Calculated properties

According to r²SCAN, hexagonal ReB2 [P63/mmc, No. 194] (-1% strain applied along the [0001] axis) has a volume of 9.0 Å³ per atom. In the lab, unstrained ReB2 (P63/mmc) shows a volume of 9.08 Å³/atom (diffraction).
According to rSCAN, zinc-blende ZnS [F-43m] has a volume of 19.5 Å³ per atom. In experiments on it, the volume is 19.84 Å³/atom (diffraction).
According to PET-MAD-S 1.6 (machine-learned potential), tetragonal In2GaN3 [I4/mmm, No. 139] has a volume of 11.6 Å³ per atom.
According to LDA, rock-salt ScAs has a volume of 19.2 Å³ per atom. When it is measured, the volume is 20.39 Å³/atom (diffraction).
At the PET-OMAD-S (machine-learned potential) level, PdAuSiSb [P3m1] shows a volume of 19.0 Å³ per atom.
According to PBEsol, β-MoB [Cmcm] has a volume of 10.2 Å³ per atom. In the lab, MoB (I41/amd) shows a volume of 10.23 Å³/atom (diffraction).
According to EAM (force field), D022 TaAl3 has a volume of 16.8 Å³ per atom. In the lab, it shows a volume of 15.75 Å³/atom (293 K, diffraction).
According to PBEsol, orthorhombic ZrCo2Si2 [Fmmm, No. 69] has a volume of 13.2 Å³ per atom.
At the PET-OMAD-S (machine-learned potential) level, fluorite-type SrCl2 (1.5 GPa) shows a volume of 26.5 Å³ per atom. As measured, SrCl2 (Fm-3m) at ambient pressure has a volume of 28.30 Å³/atom (diffraction).
According to LDA, cubic Li2AgIn [F-43m, No. 216] has a volume of 16.3 Å³ per atom. When Li2AgIn (F-43m) is measured, the volume is 17.74 Å³/atom (diffraction).
According to MACE-MPA-0 (machine-learned potential), tetragonal Ti2Cd [I4/mmm, No. 139] ((001) in-plane biaxial strain of +1.6%) has a volume of 18.5 Å³ per atom. Measurements on unstrained Ti2Cd (I4/mmm) find a volume of 18.36 Å³/atom (diffraction).
According to r²SCAN, AlB2-type ZrB2 [P6/mmm] (-0.5% biaxial strain in the (10-10) plane) has a volume of 10.2 Å³ per atom. Measurements on unstrained ZrB2 (P6/mmm) find a volume of 10.18 Å³/atom (diffraction).
According to WC, InP has a volume of 25.9 Å³ per atom. As measured, it has a volume of 25.27 Å³/atom (diffraction).
According to rSCAN, metacinnabar (HgS) has a volume of 26.1 Å³ per atom. Experimentally, HgS (F-43m) has a volume of 25.05 Å³/atom (diffraction).
At the MACE-MPA-0 (machine-learned potential) level, tetragonal TaW2 [I4/mmm, No. 139] shows a volume of 16.7 Å³ per atom.
At the MACE-MPA-0 (machine-learned potential) level, delafossite CuGaO2 [R-3m] shows a volume of 11.5 Å³ per atom. Experiment gives it a volume of 11.32 Å³/atom (diffraction).
At the PBEsol level, antifluorite K2S (+1% strain applied along the [111] axis) shows a volume of 33.1 Å³ per atom. Experiment gives unstrained K2S (Fm-3m) a volume of 33.65 Å³/atom (diffraction).
At the MACE-MPA-0 (machine-learned potential) level, orthorhombic Sc2AlN3 [Immm, No. 71] shows a volume of 10.5 Å³ per atom.
At the r²SCAN level, rhombohedral ordered In0.5Al0.5N [R-3m, No. 166] shows a volume of 10.4 Å³ per atom.
At the r²SCAN level, NiAs-type RhTe shows a volume of 20.0 Å³ per atom. When it is measured, the volume is 19.51 Å³/atom (diffraction).
According to LDA, rutile-type IrO2 ((001) in-plane biaxial strain of +0.8%) has a volume of 10.4 Å³ per atom. When unstrained IrO2 (P42/mnm) is measured, the volume is 10.68 Å³/atom (diffraction).
According to PBEsol, LiF [Fm-3m] (+1% biaxial strain in the (111) plane) has a volume of 8.1 Å³ per atom. In experiments on unstrained LiF (Fm-3m), the volume is 8.17 Å³/atom (diffraction).
At the PBE level, Tl [P63/mmc] shows a volume of 31.4 Å³ per atom. In experiments on Tl (P63/mmc), the volume is 28.04 Å³/atom (5 K, diffraction).
At the PET-MAD-S 1.6 (machine-learned potential) level, famatinite Cu3SbS4 [I-42m, No. 121] (12 GPa) shows a volume of 17.2 Å³ per atom. As measured, Cu3SbS4 (I-42m) at ambient pressure has a volume of 19.49 Å³/atom (diffraction).
At the vdW-DF level, rhombohedral ordered GaP0.5As0.5 [R-3m, No. 166] shows a volume of 20.3 Å³ per atom.
At the PW91 level, Ca3GeP [Pm-3m] shows a volume of 31.1 Å³ per atom.
At the PBEsol level, ceria (CeO2) [Fm-3m, No. 225] (6 GPa) shows a volume of 12.7 Å³ per atom. Measurements on CeO2 (Fm-3m) at ambient pressure find a volume of 13.20 Å³/atom (diffraction).
At the PBEsol level, tetragonal TiTaC2 [P4/mmm, No. 123] shows a volume of 10.5 Å³ per atom.
At the PBEsol level, rhombohedral RbO3Br [R3m, No. 160] shows a volume of 17.6 Å³ per atom.
At the PET-OMat-S (machine-learned potential) level, NiAl2 [P-3m1] shows a volume of 13.8 Å³ per atom.
At the TPSS level, CsCl-type YCu shows a volume of 20.5 Å³ per atom.
At the PBEsol level, tetragonal Hf2Si [I4/mcm, No. 140] shows a volume of 18.2 Å³ per atom.